{"formula": "galena (lead sulfide)", "xc": "RPBE", "a-axis lattice constant [Å]": 6.083, "expt.": "a = 5.936 Å (halite, 298 K)"}
{"formula": "hexagonal close-packed rhenium", "xc": "r2SCAN+D3", "a-axis lattice constant [Å]": 2.750, "unit cell dimension c [Å]": 4.449, "expt.": "a = 2.76, c = 4.458 Å (293 K)"}
{"formula": "NaH3Se2O6", "sg": "P21/c", "xc": "MS2", "a-axis lattice constant [Å]": 5.837, "cell parameter along the b axis [Å]": 4.947, "unit cell dimension c [Å]": 11.547, "angle β between lattice vectors a and c [°]": 118.12}
{"formula": "L12 FePd₃", "sg": "Pm-3m, No. 221", "xc": "r2SCAN-L", "a-axis lattice constant [Å]": 3.890, "expt.": "a = 3.854 Å (ordered AuCu3 type, 296 K, X-ray powder diffraction)"}
{"formula": "V-Co compound VCo₃", "sg": "P6₃/mmc, No. 194", "xc": "rev-vdW-DF2", "a-axis lattice constant [Å]": 4.943, "unit cell dimension c [Å]": 12.046, "expt.": "a = 5.032, c = 12.27 Å (diffraction)"}
{"formula": "CaWO4", "sg": "I41/a", "xc": "DFT (r2SCAN)", "a-axis lattice constant [Å]": 5.243, "unit cell dimension c [Å]": 11.352, "expt.": "a = 5.243, c = 11.376 Å (scheelite, single crystal, single-crystal X-ray diffraction)"}
{"formula": "Tm-Au compound TmAu₂", "sg": "I4/mmm, No. 139", "xc": "DFT-PBEsol", "a-axis lattice constant [Å]": 3.635, "unit cell dimension c [Å]": 8.849, "expt.": "a = 3.648, c = 8.9 Å (MoSi2 type)"}
{"formula": "merenskyite (palladium ditelluride)", "xc": "DFT-PBE", "a-axis lattice constant [Å]": 4.103, "unit cell dimension c [Å]": 5.207, "expt.": "a = 4.037, c = 5.13 Å (X-ray diffraction)"}
{"formula": "hexagonal cerium(III) oxide", "xc": "B3LYP", "a-axis lattice constant [Å]": 3.895, "unit cell dimension c [Å]": 6.222, "expt.": "a = 3.892, c = 6.059 Å (hexagonal)"}
{"formula": "titanium trisulfide (TiS₃)", "sg": "P2₁/m, No. 11", "xc": "PBE+D3", "a-axis lattice constant [Å]": 4.904, "cell parameter along the b axis [Å]": 3.372, "unit cell dimension c [Å]": 8.683, "angle β between lattice vectors a and c [°]": 97.20, "expt.": "a = 4.968, b = 3.401, c = 8.81 Å (295 K, powder X-ray diffraction, on the paper's own axes)"}
{"formula": "BeTe", "sg": "F-43m", "xc": "r2SCAN0", "a-axis lattice constant [Å]": 5.637, "expt.": "a = 5.626 Å (sphalerite, 298 K)"}
{"formula": "filled skutterudite CaFe₄Sb₁₂", "xc": "DFT-PBE", "a-axis lattice constant [Å]": 9.200, "expt.": "a = 9.159 Å (polycrystal, powder X-ray diffraction)"}
{"formula": "Ti4Ni2O", "sg": "Fd-3m", "xc": "PBE+D3", "a-axis lattice constant [Å]": 11.184, "expt.": "a = 11.328 Å (diffraction)"}
{"formula": "PrRu4P12", "sg": "Im-3", "xc": "vdW-DF2", "a-axis lattice constant [Å]": 8.348, "expt.": "a = 8.052 Å (filled skutterudite)"}
{"formula": "Ti₂InC (titanium indium carbide)", "sg": "P6₃/mmc, No. 194", "xc": "r2SCAN+D4", "a-axis lattice constant [Å]": 3.125, "unit cell dimension c [Å]": 14.098, "expt.": "a = 3.133, c = 14.1 Å (211 MAX phase, hexagonal, powder, 300 K, synchrotron XRD)"}
{"formula": "ferric selenite (Fe₂(SeO₃)₃)", "sg": "P6₃/m, No. 176", "xc": "BEEF-vdW", "a-axis lattice constant [Å]": 8.139, "unit cell dimension c [Å]": 7.548, "expt.": "a = 7.872, c = 7.326 Å (single crystal, single-crystal X-ray diffraction)"}
{"formula": "ZnIn2Te4", "sg": "I-4", "xc": "vdW-DF2", "a-axis lattice constant [Å]": 6.422, "unit cell dimension c [Å]": 13.001, "expt.": "a = 6.122, c = 12.24 Å (defect chalcopyrite, 298 K)"}
{"formula": "Ba₃Ta₂Se₉ (barium tantalum selenide)", "sg": "P2₁/c, No. 14", "xc": "HSE06+D3", "a-axis lattice constant [Å]": 7.222, "cell parameter along the b axis [Å]": 12.114, "unit cell dimension c [Å]": 17.342, "angle β between lattice vectors a and c [°]": 97.53, "expt.": "a = 7.358, b = 12.374, c = 17.593 Å (monoclinic Ba3TM2Se9 type, 273 K, single-crystal XRD, on the paper's own axes)"}
{"formula": "HgCdSBr", "sg": "Cmmm", "xc": "OFR2", "a-axis lattice constant [Å]": 9.499, "cell parameter along the b axis [Å]": 16.563, "unit cell dimension c [Å]": 5.431}
{"formula": "In4(P2S6)3", "sg": "P21/c", "xc": "DFT (r2SCAN)", "a-axis lattice constant [Å]": 7.096, "unit cell dimension c [Å]": 18.397, "angle β between lattice vectors a and c [°]": 106.82}
{"formula": "Cu₃CdTi₄O₁₂ (copper cadmium titanium oxide)", "sg": "Im-3, No. 204", "xc": "HSEsol", "a-axis lattice constant [Å]": 7.312, "expt.": "a = 7.384 Å (ceramic)"}
{"formula": "orthorhombic iron ditelluride", "xc": "vdW-DF2", "a-axis lattice constant [Å]": 5.501, "cell parameter along the b axis [Å]": 6.531, "unit cell dimension c [Å]": 4.040, "expt.": "a = 5.26 Å (ε, oP6, on the paper's own axes)"}
{"formula": "LiH", "sg": "Fm-3m", "xc": "DFT-PBE", "a-axis lattice constant [Å]": 4.007, "expt.": "a = 4.08 Å (NaCl type, 298 K)"}
{"formula": "pyrite-type platinum diantimonide", "xc": "HSEsol", "a-axis lattice constant [Å]": 6.414, "expt.": "a = 6.43 Å (cubic)"}